Computed values

1. tetragonal K3O4F [I4/mmm, No. 139]: SevenNet-0 (machine-learned potential) average volume per atom 18.8 Å3/atom
2. orthorhombic CS2 [Pbcn, No. 60]: SevenNet-0+D3(BJ) (machine-learned potential) average volume per atom 28.9 Å3/atom
3. β-TeO2 [Pbca]: HSE06+D3 average volume per atom 15.7 Å3/atom; vs experiment: volume 15.36 Å³/atom (diffraction)
4. monoclinic BaLaFeBiO6 [Cm, No. 8]: r2SCAN meta-GGA average volume per atom 14.3 Å3/atom